Simulation summary

* NiFe$_{3}$Ti$_{4}$ (Pmmm), substitutional Zr impurity at the Ti site (ZrTi) (next to 8 Fe), 1-in-16 replacement: PBEsol near-Fermi-level density of states (DOS, window half-width ≈ 0.4 eV) 0.816 states/eV per atom
* TaZr$_{2}$Te$_{6}$ (C2/m), freestanding sheet, 2-layer: r2SCAN+D3(BJ) average nearest-neighbor distance 2.847 Å, thickness d from the bottommost to the topmost atom 10.46 Å, mean interlayer spacing ⟨d⟩ 6.788 Å
* In3Te4 (R-3m), Bi substituting for In (site 1 of 2), 1 in 12: TM near-Fermi-level density of states (DOS, window half-width ≈ 0.4 eV) 0.282 states/eV per atom
* PtCaGe (P2$_{1}$3): r²SCAN ΔE$_{f}$ -0.94 eV/atom
* CoCaLiH$_{6}$ (F$\bar{4}$3m): HSE06 theoretical lowest direct bandgap 4.510 eV
* Ru$_{7}$Sc$_{4}$Ge$_{6}$ (Im$\bar{3}$m), substitutional Bi impurity at the Ge site (BiGe), 1-in-12 replacement: PET-OMAD-S (machine-learned potential) substitutional energy 1.21 eV
* RuLaMg (P31m): rev-vdW-DF2 near-Fermi-level density of states (DOS, window half-width ≈ 0.4 eV) 0.624 states/eV per atom
* K$_{2}$TeBr$_{4}$I$_{2}$ (C2/m), neutral vacant I site (VI), 36 atoms per supercell, pure elements as reference: r2SCAN+rVV10 formation enthalpy 1.56 eV
* Zr$_{5}$Se$_{8}$ (R$\bar{3}$m): BLYP near-Fermi-level density of states (DOS, window half-width ≈ 0.4 eV) 0.459 states/eV per atom
* RuMgO$_{4}$ (001) surface (P2/c), 12.6 Å thick layer: optB86b-vdW (remark: doubtful: it includes the strain energy of another functional's geometry) surface formation energy 1.35 J/m²
* In$_{3}$Zr, (100)-oriented film, film thickness ~11 Å: HSE06 electron work function 4.22 eV
* Nb$_{2}$TiC$_{2}$ (C2/c): PET-MAD-S 1.6 (machine-learned potential) (remark: without LO-TO splitting) highest Γ-point phonon frequency 636 cm^-1
* InZnMoF$_{6}$ (P312), neutral vacant F site (VF), 27-site supercell: r²SCAN M$_{tot}$ per cell 10 Bohr magnetons, maximum site-projected spin moment 2.169 Bohr magnetons
* NiZnMg$_{2}$O$_{4}$ (Cmmm): PBEsol (remark: not the ground state) G$_{VRH}$ 99.76 GPa, modulus of elasticity (Hill average) 252.4 GPa, highest Γ-point phonon frequency of the simulation cell 526.3 cm^-1, maximum site-projected spin moment 1.529 Bohr magnetons, energy of mixing ΔE$_{mix}$ (reference states: Mg$_{3}$NiO$_{4}$ and Zn$_{3}$NiO$_{4}$, both in space group Cmmm) -10.32 meV/atom, Poisson's ratio ν$_{H}$ in the Hill approximation 0.265
* Sr2CuO3 (Immm), C substituting for O (next to 1 Cu), 1 in 15: HSE06 near-Fermi-level density of states (DOS, window half-width ≈ 0.4 eV) 0.130 states/eV per atom
* IrRh5Pt4 (P4/mmm), Au substituting for Rh (site 1 of 3), 5% Au: BEEF-vdW near-Fermi-level density of states (DOS, window half-width ≈ 0.4 eV) 1.597 states/eV per atom
* Ni$_{4}$CoO$_{8}$ (C2/m), substitutional Pt impurity at the Ni site (PtNi) (site 3 of 3), 1-in-8 replacement: r²SCAN (remark: doubtful: two programs disagree under PBEsol) substitutional energy 1.58 eV
* Y3NiSn5 (P31m): GAM near-Fermi-level density of states (DOS, window half-width ≈ 0.4 eV) 0.586 states/eV per atom
* α-cristobalite SiO$_{2}$: PBEsol theoretical lowest direct bandgap 5.586 eV [experiment: SiO2 (P42/mnm): optical gap 8.75 eV (single crystal, 290 K, optical absorption threshold)]
* Au$_{2}$Zr$_{3}$Hf (110) surface (P4mm), 9.2 Å thick layer: optB86b-vdW (remark: doubtful: it includes the strain energy of another functional's geometry) surface formation energy 2.01 J/m²
* HgPd$_{5}$P (P4/mmm), neutral vacant Pd site (VPd) (12-fold site), 28 atoms per supercell, pure elements as reference: r²SCAN formation enthalpy 0.95 eV
* PbInLa$_{6}$Ge (P$\bar{6}$): r2SCAN+SOC near-Fermi-level density of states (DOS, window half-width ≈ 0.4 eV) 1.141 states/eV per atom, energy of mixing ΔE$_{mix}$ (reference states: La$_{6}$InGe$_{2}$ and La$_{6}$InPb$_{2}$, both in space group P$\bar{6}$2m) 1.020 meV/atom
* Nb$_{2}$CSe$_{2}$, substitutional Si impurity at the C site (SiC) in a sheet, 1-in-9 replacement: SG4 electron work function 4.94 eV
* Rb2KTcO4 (I-4), (100) surface, 6.3 Å film: SCAN+rVV10 (remark: doubtful: it includes the strain energy of another functional's geometry) surface formation energy 0.34 J/m²
* SnMgF$_{6}$ (11$\bar{2}$0) surface (R$\bar{3}$), 10.6 Å thick layer: HSE06 valence band maximum below the vacuum level 11.17 eV
* HfV2O7 (Pa-3), H substituting for O (next to 2 V), 1 in 28: PBEsol M$_{tot}$ per cell 0.926 Bohr magnetons, maximum site-projected spin moment 0.313 Bohr magnetons
* AgLaSrSe$_{3}$ (100) surface (P2$_{1}$/m), 22.9 Å thick layer: LDA electron affinity (EA) 4.29 eV
* AlIn$_{4}$P$_{2}$As$_{3}$ (Imm2), neutral vacant P site (VP) (next to 4 In), 30 atoms per supercell, pure elements as reference: HSE06 (remark: doubtful: it includes the strain energy of another functional's geometry) formation enthalpy 3.06 eV
* CuPtLa$_{2}$Ge$_{4}$ (C2), substitutional Zr impurity at the La site (ZrLa) (next to 4 Cu, 10 Ge and 1 Pt), 1-in-8 replacement: PET-MAD-S 1.6 (machine-learned potential) substitutional energy 2.18 eV
* LaSrAsSe (R3m), substitutional Bi impurity at the Se site (BiSe), 1-in-7 replacement: optB88-vdW (remark: doubtful) theoretical maximum gap around the Fermi energy 0.587 eV
* B20 AlPd, substitutional Ga impurity at the Al site (GaAl), 1-in-16 replacement: HSEsol near-Fermi-level density of states (DOS, window half-width ≈ 0.4 eV) 0.232 states/eV per atom
* BiTeCl (P6$_{3}$mc), freestanding sheet, 3-layer: PBEsol (remark: doubtful: the gap is so narrow that the bands may be inverted) conduction-band effective mass 0.19 m_0